Computed values

crystal & space group & method & result & observed \\
\hline
Ba2GdInSe5 & Cmc21, #36 & r2SCAN0 & unit cell dimension a 4.294 Å; lattice constant b 19.040 Å; c-axis lattice parameter 13.421 Å & a = 4.269, b = 18.79, c = 13.269 Å (153 K, diffraction, on the paper's own axes) \\
chalcopyrite CdGeAs2 & I-42d & HSE06 hybrid DFT & unit cell dimension a 5.984 Å; c-axis lattice parameter 11.311 Å & a = 5.946, c = 11.213 Å \\
silver phosphate & P-43n, #218 & vdW-DF2 & unit cell dimension a 6.229 Å & a = 6.01 Å (H2_1, diffraction) \\
Cs2AgBiBr6 & Fm-3m & LAK & unit cell dimension a 11.472 Å & a = 11.278 Å (cubic double perovskite, 300 K, neutron powder diffraction) \\
KIn(TeO3)2 & Pnma, #62 & vdW-DF-cx & unit cell dimension a 13.153 Å; lattice constant b 5.894 Å; c-axis lattice parameter 8.095 Å & a = 13.304, b = 5.834, c = 8.251 Å (298 K, diffraction, on the paper's own axes) \\
dimolybdenum carbide & Pbcn, #60 & HSE06 hybrid DFT & unit cell dimension a 4.691 Å; lattice constant b 6.000 Å; c-axis lattice parameter 5.183 Å & a = 4.737, b = 6.032, c = 5.202 Å (powder XRD, on the paper's own axes) \\
BiNbO4 & Pnna & r2SCAN+D4 & unit cell dimension a 5.688 Å; lattice constant b 11.685 Å; c-axis lattice parameter 4.998 Å & a = 5.683, b = 11.717, c = 4.985 Å (diffraction, on the paper's own axes) \\
K2CuGa3Se6 & C2/c & RPBE & unit cell dimension a 11.372 Å; lattice constant b 11.411 Å; c-axis lattice parameter 21.590 Å; lattice angle β 97.65 ° & - \\
Lu5Sn3 & P63/mcm, #193 & vdW-DF3-opt2 & unit cell dimension a 8.687 Å; c-axis lattice parameter 6.314 Å & - \\
pyrite-type RhSe2 & Pa-3 & vdW-DF3-opt2 & unit cell dimension a 6.049 Å & a = 6.002 Å (pyrite) \\
cubic rubidium hexabromotellurate & - & r2SCAN+D3 & unit cell dimension a 10.741 Å & a = 10.774 Å (synchrotron powder X-ray diffraction) \\
CsCl-type YMg & - & revTPSS & unit cell dimension a 3.784 Å & a = 3.796 Å (experiment quoted from Pearson's Handbook) \\
RbInS2 & C2/c & r2SCAN meta-GGA & unit cell dimension a 11.177 Å; lattice constant b 11.177 Å; c-axis lattice parameter 15.716 Å; lattice angle β 100.31 ° & a = 11.065, b = 11.064, c = 15.58 Å (single crystal, 153 K, single-crystal X-ray diffraction, on the paper's own axes) \\
K3SmGa3B12S12I & P6322, #182 & optB88-vdW & unit cell dimension a 12.867 Å; c-axis lattice parameter 9.352 Å & a = 12.921, c = 9.318 Å (293 K, diffraction) \\
Tl6SI4 & P4/mnc, #128 & revTPSS & unit cell dimension a 9.232 Å; c-axis lattice parameter 9.741 Å & a = 9.176, c = 9.588 Å (293 K, diffraction) \\
monoclinic cadmium metasilicate & - & MS2 & unit cell dimension a 6.981 Å; lattice constant b 7.274 Å; c-axis lattice parameter 15.061 Å; lattice angle β 94.96 ° & a = 6.946, b = 7.256, c = 15.07 Å (on the paper's own axes) \\
CsCl-type LaAg & - & rVV10 & unit cell dimension a 3.846 Å & a = 3.814 Å (CsCl type, polycrystal, 298 K, X-ray diffraction) \\
vacancy-ordered double perovskite cesium tellurium bromide & - & vdW-DF2 & unit cell dimension a 11.258 Å & a = 10.869 Å (powder, synchrotron X-ray diffraction) \\
FeB-type lanthanum monosilicide & - & BLYP & unit cell dimension a 8.618 Å; lattice constant b 4.086 Å; c-axis lattice parameter 6.160 Å & a = 8.38, b = 3.99, c = 6.02 Å (diffraction, on the paper's own axes) \\
B2 LaMg & Pm-3m, #221 & BEEF-vdW & unit cell dimension a 3.980 Å & a = 3.965 Å (CsCl type, 298 K) \\
B19 TiPt & Pmma, #51 & r2SCAN+D3 & unit cell dimension a 4.569 Å; lattice constant b 2.759 Å; c-axis lattice parameter 4.823 Å & a = 4.59 Å (powder, X-ray diffraction, on the paper's own axes) \\
Dy4GaSbS9 & Aea2, #41 & BEEF-vdW & unit cell dimension a 13.605 Å; lattice constant b 13.966 Å; c-axis lattice parameter 14.190 Å & a = 13.476, b = 13.81, c = 14.011 Å (293 K, diffraction, on the paper's own axes) \\
K3Ta2AsSe11 & Cc, #9 & revTPSS & unit cell dimension a 14.988 Å; lattice constant b 13.230 Å; c-axis lattice parameter 9.966 Å; lattice angle β 99.11 ° & - \\
barite-type lead sulfate & - & GGA-PBE & unit cell dimension a 8.581 Å; lattice constant b 5.530 Å; c-axis lattice parameter 7.135 Å & a = 8.48 Å (synchrotron powder XRD, on the paper's own axes) \\
half-Heusler LaPdBi & - & HSEsol & unit cell dimension a 6.836 Å & a = 6.82 Å \\
Cs2W3O9(TeO3) & P63, #173 & revTPSS & unit cell dimension a 7.376 Å; c-axis lattice parameter 12.568 Å & a = 7.328, c = 12.408 Å (296 K, diffraction) \\
MgCr2O4 & Cmcm & RPBE & unit cell dimension a 2.889 Å; lattice constant b 9.638 Å; c-axis lattice parameter 9.846 Å & a = 2.851, b = 9.489, c = 9.679 Å (powder, X-ray diffraction, on the paper's own axes) \\
Tm2CdS4 & Fd-3m, #227 & vdW-DF-cx & unit cell dimension a 11.050 Å & a = 11.1 Å (spinel) \\
zinc monoarsenide & Pbca, #61 & LAK & unit cell dimension a 5.785 Å; lattice constant b 7.361 Å; c-axis lattice parameter 7.740 Å & a = 5.673, b = 7.275, c = 7.557 Å (300 K, diffraction, on the paper's own axes) \\
B20 FeGe & P213 & vdW-DF3-opt2 & unit cell dimension a 4.629 Å & a = 4.701 Å (cubic B20, 290 K) \\
europium diselenide & I4/mcm, #140 & optB88-vdW & unit cell dimension a 6.375 Å; c-axis lattice parameter 7.634 Å & a = 6.396, c = 7.859 Å (tetragonal, single crystal, 273 K, single-crystal X-ray diffraction) \\
double perovskite barium yttrium tantalate & Fm-3m, #225 & B3LYP & unit cell dimension a 8.523 Å & a = 8.435 Å (diffraction) \\